When AlCo2Cr [No. 225] is calculated with PBEsol, the net moment is 0.75 μB/atom. In the lab, it shows a saturation moment per atom of 0.325 μB (approximate value, sample possibly site-disordered).
When ZnCdMn2O4 [No. 121] (cell parameters taken from Mg2CdZnO4) is calculated with TASK, the net moment is 1.25 μB/atom.
We ran HSE06 on Ni3Pt [No. 166] and found that its net moment is 0.97 μB/atom. In the lab, Ni0.75Pt0.25 (alloy) shows a saturation moment per atom of 0.44 μB.
We ran r2SCAN on AlNiTa [No. 187] (cell parameters taken from TaNiGa) and found that its net moment is 0.09 μB/atom.
When Zn2Ni3Y [No. 191] (cell parameters taken from YNi3Cu2) is calculated with HSE06, the net moment is 0.00 μB/atom.
We ran r2SCAN+SOC on KTiF2Cl2 [P4/mmm] and found that its net moment is 0.17 μB/atom.
When AlCoIrZr [No. 216] (+2.4% (001) biaxial strain) is calculated with WC, the net moment is 0.24 μB/atom.
When Co3IrHf2 [No. 166] is calculated with r2SCAN, the net moment is 0.67 μB/atom.
When VAgBaRbSe4 [No. 82] is calculated with PBEsol, the net moment is 0.12 μB/atom.
We ran HSE12 on Heusler GaMnCo2 [No. 225] (ε_[110] = +1.6%, uniaxial) and found that its net moment is 1.93 μB/atom. Experiment gives unstrained GaMnCo2 (cubic Heusler, Fm-3m) a saturation moment per atom of 1.01 μB.
We ran rMS-RPBEl on Mn2Y2CSi2 [No. 12] (under an applied pressure of 1.5 GPa) and found that its net moment is 0.40 μB/atom.
We ran r2SCAN+rVV10 on Ni3Ag2Co3 [No. 156] and found that its net moment is 0.98 μB/atom.
We ran r2SCAN on Au4Mn [No. 12] (remark: not the ground state) and found that its net moment is 0.00 μB/atom. As measured, Au4Mn (Ni4Mo type, I4/m) has a saturation moment per atom of 0.83 μB (extrapolated to 0 K).
When ReKCl6 [No. 148] is calculated with MS-B86bl, the net moment is 0.25 μB/atom.
We ran AM05 on V4Fe3Co3Al2 [I4/mmm] and found that its net moment is 0.33 μB/atom.
We ran BEEF-vdW on PbVO2 [No. 166] (ε_[11-20] = -2%, uniaxial) and found that its net moment is 0.45 μB/atom.
We ran PBEsol on Mn2CoAl [F-43m] (+3% biaxial strain in the (110) plane, other dimensions held) (remark: doubtful) and found that its net moment is 0.50 μB/atom. When unstrained Mn2CoAl (F-43m) is measured, the saturation moment per atom is 0.515 μB (polycrystal, 5 K, SQUID VSM magnetisation).
When Ga5AlCo2Ti4 [No. 107] is calculated with HSE06, the net moment is 0.23 μB/atom.
We ran r2SCAN on V2SnWS8 [Pmm2] and found that its net moment is 0.15 μB/atom.
When Pd4Mn4Ge [No. 139] is calculated with r2SCAN (remark: not the ground state), the net moment is 1.93 μB/atom.
When HfCrAs2 [No. 164] (+2% (0001) biaxial strain) is calculated with N12, the net moment is 0.00 μB/atom.
We ran LDA on YFe2GeSi [I4mm] and found that its net moment is 0.00 μB/atom.
We ran r2SCAN+rVV10 on MnCo2Pd [P4mm] (at 9 GPa) and found that its net moment is 1.92 μB/atom.
We ran HSE06 on MnNi2Pt9 [P-3m1] and found that its net moment is 0.82 μB/atom.
We ran HISS on NbCrBa2S6 [No. 225] (remark: not the ground state) and found that its net moment is 0.30 μB/atom.
We ran PBEsol+SOC on Co5AlTa2 [No. 21] (ε_[100] = +2.4%, uniaxial) and found that its net moment is 0.25 μB/atom.
We ran HSE06 on PtCoF6 [No. 148] ((10-10)-plane biaxial strain: +1.6%, cell clamped out of plane) and found that its net moment is 0.38 μB/atom.
We ran PBEsol on CoMn [No. 221] (+3.6% (110) biaxial strain) and found that its net moment is 2.01 μB/atom.
When Al3VZr2 [No. 166] (ε_[0001] = +1.2%, uniaxial) is calculated with HSE06, the net moment is 0.30 μB/atom.
We ran r2SCAN on Fe2Sr2OS2Cl2 [No. 139] (ε_[001] = +1%, uniaxial) and found that its net moment is 0.89 μB/atom.
When TiFe2Co2Au [Imm2] (+2% biaxial strain in the (001) plane) is calculated with rev-vdW-DF2 (remark: doubtful), the net moment is 1.08 μB/atom.
When KMnSe2 [I-4m2] (on the lattice of KMnTe2) is calculated with PBEsol, the net moment is 1.00 μB/atom.